1. K3NpO6Sr2 [C2/m]: r2SCAN+U volume 17.5 Å³ per atom
2. Mn3P4 [C2/m]: r²SCAN volume 13.6 Å³ per atom
3. K2NaNbOF5 [I4mm]: r²SCAN volume 15.4 Å³ per atom
4. SeTe3V2 [C2/m]: r2SCAN+rVV10 volume 24.4 Å³ per atom
5. GeMgRu2 [Fm-3m]: r²SCAN volume 13.8 Å³ per atom
6. As4Cu4La3O2 [I4/mmm]: r²SCAN volume 18.1 Å³ per atom
7. N6Na3Pu2Ta [C2/m]: r²SCAN volume 13.6 Å³ per atom
8. AlSrZn [Pnma]: r²SCAN volume 24.2 Å³ per atom
9. Nb2TeSe8 [I422]: r2SCAN+rVV10 volume 26.3 Å³ per atom
10. Tl2BrCl [Fm-3m]: r2SCAN+rVV10 volume 29.1 Å³ per atom
11. As2BaIrPd [I-4m2]: r²SCAN volume 22.1 Å³ per atom
12. F6Hg2Mg2O [Fd-3m]: r²SCAN volume 12.4 Å³ per atom
13. C6H4Cl5NSTe2 [P-1]: r2SCAN+rVV10 volume 17.6 Å³ per atom [observed: volume = 18.16 Å³/atom (296 K, diffraction)]
14. CaFeNa2O4 [I-4]: r2SCAN+U volume 13.4 Å³ per atom
15. Co2La6Sn [Immm]: r²SCAN volume 29.3 Å³ per atom
16. Co6SiV [P4/mmm]: r²SCAN volume 10.9 Å³ per atom
17. Ti2Pd9Sb [P4/mmm]: r²SCAN volume 15.3 Å³ per atom
18. SrAu2ZnGe [Imm2]: r²SCAN volume 21.5 Å³ per atom
19. C7H5IO [P21/c]: r2SCAN+rVV10 volume 11.9 Å³ per atom
20. RhS8Sb3 [R-3m]: r2SCAN+rVV10 volume 22.0 Å³ per atom
21. BiIn2 [Fmmm]: r2SCAN+rVV10 volume 28.0 Å³ per atom
22. CuY3Zn2 [Cmmm]: r²SCAN volume 22.0 Å³ per atom
23. AlAuY [Pnma]: r²SCAN volume 20.7 Å³ per atom
24. GdHO4Si [P21/c]: r²SCAN volume 11.5 Å³ per atom
25. SrLaAuSe3 [P21/m]: r2SCAN+rVV10 volume 27.6 Å³ per atom
26. Au5Cu2La4 [P2/m]: r²SCAN volume 24.2 Å³ per atom
27. Hf(H2PO4)(PO4)·2H2O [P21]: r2SCAN+rVV10 volume 11.1 Å³ per atom [observed: volume = 11.38 Å³/atom (diffraction)]
28. Ge3Ni4SbY2 [P-4m2]: r²SCAN volume 16.6 Å³ per atom
29. Au3Cu4Mg2 [C2/m]: r²SCAN volume 14.7 Å³ per atom
30. La3BeSbS7 [P63]: r²SCAN volume 24.0 Å³ per atom
31. Cu2Sr3Zn4 [P-6m2]: r²SCAN volume 24.2 Å³ per atom
32. C2HN3PbS [Pbca]: r2SCAN+rVV10 volume 15.1 Å³ per atom [observed: volume = 15.30 Å³/atom (296 K, diffraction)]